We ran LDA on AgVTe2 in R-3m (on the lattice of AgSbTe2) and found that its net magnetization is 0.53 μB/atom.
When MnSe2 (P-3m1) is measured, the saturation moment per atom is 1.3 μB (monolayer, film, approximate, MBE-grown on GaSe-seeded GaAs). When the manganese selenide MnSe2 in Pa-3 is calculated with LDA, the net magnetization is 0.34 μB/atom.
We ran vdW-DF on the lithium vanadium oxide LiV2O4 in P2_1/m and found that its net magnetization is 0.43 μB/atom.
We ran vdW-DF-C09 on CoAu2AgSn4 in P2/m (+1% uniaxial strain along [010]) and found that its net magnetization is 0.00 μB/atom.
When intermetallic FeCo2Pt in Pmm2 (+2.4% uniaxial strain along [010]) is calculated with LDA, the net magnetization is 1.53 μB/atom.
When Li3Ni2O2F3 in I4/mmm is calculated with PBE+U, the net magnetization is 0.00 μB/atom.
We ran WC on the tantalum zirconium titanium oxide TaZrTi2O8 in Cmm2 and found that its net magnetization is 0.08 μB/atom.
When MnH2O2 in P-3m1 (on the lattice of MgH2O2) is calculated with rev-vdW-DF2, the net magnetization is 1.00 μB/atom.
When γ-Fe2SiO4 (on the lattice of Pd2SiO4) is calculated with WC, the net magnetization is 1.14 μB/atom.
When Fe3AlB in Pm-3m is calculated with LDA, the net magnetization is 0.83 μB/atom.
We ran LDA on intermetallic Pd2MnPt3Ni2 in Cmmm and found that its net magnetization is 0.63 μB/atom.
When CoPt (CuAu type, P4/mmm) is measured, the saturation moment per atom is 1 μB (0 K, ordered state). When intermetallic CoPt in P6_3/mmc is calculated with GGA-PBE, the net magnetization is 1.09 μB/atom.
We ran BLYP on intermetallic NiMn in P4/mmm and found that its net magnetization is 0.00 μB/atom.
When intermetallic RuCo4Ni2 in Cm (+1.6% biaxial strain in the (010) plane) is calculated with GGA-PBEsol, the net magnetization is 1.09 μB/atom.
We ran GGA-PBEsol on the cobalt silicide Co3Si in P6_3/mmc (spins ferromagnetic) and found that its net magnetization is 0.72 μB/atom.
When intermetallic MnFe2Co2 in Fmmm is calculated with GGA-PBE, the net magnetization is 1.79 μB/atom.
We ran GGA-PBEsol on ordered MnTe0.75Se0.25 in R-3m (+0.75% uniaxial strain along [0001]) and found that its net magnetization is 0.00 μB/atom.
We ran GGA-PBEsol on BaMoP2O8 in C2/m (+1.6% biaxial strain in the (001) plane) and found that its net magnetization is 0.17 μB/atom.
When intermetallic FeCoNi2 in C2/m is calculated with GGA-PBE, the net magnetization is 1.43 μB/atom.
As measured, CoPd (alloy, Fm-3m) at ambient pressure has a saturation moment per atom of 1.165 μB (magnetic induction). When intermetallic CoPd in R-3m (at 4.5 GPa) is calculated with r²SCAN, the net magnetization is 1.10 μB/atom.
When the sodium lithium chromium oxide Na3Li2CrO4 in Pmn2_1 is calculated with PBE+U, the net magnetization is 0.30 μB/atom.
We ran LAK on the vanadium selenide V3Se4 in C2/m (spins ferromagnetic) and found that its net magnetization is 0.29 μB/atom.
When La2FeAlO6 in P4/mmm (at 10 GPa) is calculated with GGA-PBE (remark: doubtful), the net magnetization is 0.23 μB/atom.
We ran GGA-PBEsol on the lead iron tin oxide Pb2FeSnO6 in P4/mmm and found that its net magnetization is 0.34 μB/atom.